DFT results

* Cs2NaInP2 (space group Ibam): HSEsol computed band gap 1.9 eV
* IrSbI (space group No. 14): hybrid DFT (HSE06) computed band gap 0.0 eV
* BaBiO2Cl (space group No. 63): hybrid DFT (HSE06) computed band gap 4.4 eV; vs experiment: band gap 3.71 eV (powder, UV-vis diffuse reflectance)
* K3Cr4F12 (space group R-3m): r²SCAN+U computed band gap 0.5 eV
* LiLuPtIn (space group F-43m): DFT-PBEsol computed band gap 0.0 eV
* Bi-V, spin polarization neglected: DFT (r2SCAN) computed band gap 0.0 eV; vs experiment: Bi (phase not stated): band gap 0.8 eV (monolayer, planar honeycomb bonded to SiC(0001), topologically nontrivial gap)
* Cs2BiCl5 (space group No. 12): r²SCAN+rVV10 computed band gap 4.1 eV
* Sr2InTaO6 (space group No. 148): hybrid DFT (HSE06) computed band gap 6.0 eV; vs experiment: Sr2InTaO6 (P21/c): band gap 3.84 eV (powder, diffuse reflectance)
* BaAg2SnSe4 (space group No. 23): DFT (r2SCAN) computed band gap 0.5 eV; vs experiment: band gap 1.42 eV (orthorhombic)
* SnTa4Te4 (space group No. 124): r²SCAN+rVV10 computed band gap 0.0 eV
* Mg2MnO3 (space group P2/c): r²SCAN+U computed band gap 3.1 eV
* GaAsO4 (space group No. 109): DFT-PBE computed band gap 0.2 eV
* Cs3KSn4 (space group Cmcm): DFT (r2SCAN) computed band gap 1.2 eV
* Ba2GaNbO6 (space group No. 225), spin polarization neglected: DFT (r2SCAN) computed band gap 3.8 eV
* PbS (space group No. 160): DFT-PBE computed band gap 1.5 eV; vs experiment: PbS (Fm-3m): band gap 0.41 eV (direct)
* MgSe (space group No. 136): DD-r²SCANH with spin-orbit coupling computed band gap 4.6 eV; vs experiment: MgSe (zincblende, F-43m): band gap 4.0 eV